Within r2SCAN, AgCuIn2S4 in I-42m (remark: without LO-TO splitting) is found to have a top zone-centre optical mode of 325 1/cm.

AlInNa2S3Se in No. 1 was studied in PBEsol, where its K0 equals 30 GPa.

calcium lanthanum selenide (CaLaSe2) in No. 123 was studied in PBEsol, where its bulk resistivity × MFP, directional mean equals 20.31 10⁻¹⁶ Ω m², its ρ0λ within the basal plane equals 19.46 10⁻¹⁶ Ω m², its c-axis resistivity–mean free path product equals 22.24 10⁻¹⁶ Ω m², its Voigt-Reuss-Hill Poisson ratio ν_VRH equals 0.268, its polycrystalline longitudinal elastic wave velocity vl equals 4.615 km s⁻¹ and its aggregate shear-wave velocity VS equals 2.599 km s⁻¹.

Within HSE06, Mg3ZnSn2O8 in P-3m1 (remark: doubtful: it includes the strain energy of another functional's geometry) is found to have an E_f of -1.95 eV/atom.

Within HSE06, BrI3N4Th4 in No. 107 is found to have a calculated smallest direct gap of 3.933 eV.

Within MACE-MPA-0 (machine-learned potential), the Mg-Ni compound Mg5Ni in No. 123 (remark: without LO-TO splitting) is found to have a top zone-centre optical mode of 252 1/cm.

lithium aluminum niobium oxide (LiAl2NbO6) in No. 146 was studied in RPA@r2SCAN, where its E_f equals -2.96 eV/atom.

Cd6HgSeTe6 in No. 160 was studied in TM, where its calculated smallest direct gap equals 0.202 eV.

Within PBEsol, Pb4SSnTe4 in No. 166 (+2% (10-10) biaxial strain, out-of-plane dimension fixed) (remark: without LO-TO splitting) is found to have a top zone-centre optical mode of 174 1/cm.

niobium cobalt nickel silicide (Nb2Co3NiSi4) in No. 21 was studied in rMS-RPBEl, where its net spin moment equals 0.05 Bohr magnetons per atom.

Within PET-MAD-S 1.6 (machine-learned potential), the Nb-Ru compound Nb4Ru in No. 87 is found to have a modulus of rigidity (Hill average) of 55.83 GPa, an E_VRH of 148.2 GPa, an elastic tensor component C11 of 218.5 GPa, an elastic tensor component C12 of 100.6 GPa, an elastic tensor component C13 of 101.0 GPa and an elastic tensor component C33 of 245.9 GPa.

Within TASK, S5SeSn2W in No. 156 is found to have a DOS near EF (about ±0.2 eV) of 0.184 states/eV per atom.

calcium lead titanium oxide (CaPbTi2O6) in No. 38 was studied in LC-ωPBE, where its calculated smallest direct gap equals 8.732 eV.

PbLaAgSeTe2 in Cmcm was studied in PET-OMat-S (machine-learned potential) (remark: without LO-TO splitting), where its top zone-centre optical mode equals 142 1/cm.

Within PBEsol, barium silver carbide (BaAgC2) in No. 123 is found to have a wavenumber of the lowest-lying optical phonon at the Brillouin zone centre (negative if imaginary) of -248.2 1/cm.

Measurements on TiAg (P4/mmm) find a volume of 17.17 Å³/atom (diffraction). the Ti-Ag compound TiAg in No. 187 (m/n superlattice, m = 3, n = 3) was studied in PBEsol, where its atomic volume equals 16.7 Å^3/atom.

Within GAM, BrCs2I3Sn in No. 107 is found to have a hole effective mass mh* harmonically averaged over directions of 0.156 mₑ.

BaCaAu2Ag2 in P-3m1 was studied in SevenNet-l3i5 (machine-learned potential), where its atomic volume equals 26.7 Å^3/atom.

As measured, unstrained LiGaS2 (orthorhombic Pna21) has a band gap of 4.15 eV (single crystal, optical absorption). lithium gallium sulfide (LiGaS2) in No. 122 (lattice fixed to that of LiInS2) was studied in QSGW, where its calculated smallest direct gap equals 4.806 eV.

Within HSE12s, Cu2HgSiS4 in Pc is found to have an effective mass of electrons of 0.24 mₑ.

SSe4Sn2Te3Ti2 in No. 1 (under +2.4% shear between [010] and [001]) was studied in r2SCAN, where its strain-induced change in total energy equals 0.622 meV/atom and its τ_shear equals 0.250 GPa.

Within r2SCAN, Cd4OS3 in No. 215 is found to have an effective mass of electrons of 0.12 mₑ.

Within MS1, Al5P3AsSb in R3m is found to have a hole effective mass mh* harmonically averaged over directions of 0.301 mₑ.

Within vdW-DF2, titanium carbide (Ti3C) in No. 167 (lattice fixed to that of Ti3O) is found to have a DOS near EF (about ±0.2 eV) of 0.927 states/eV per atom.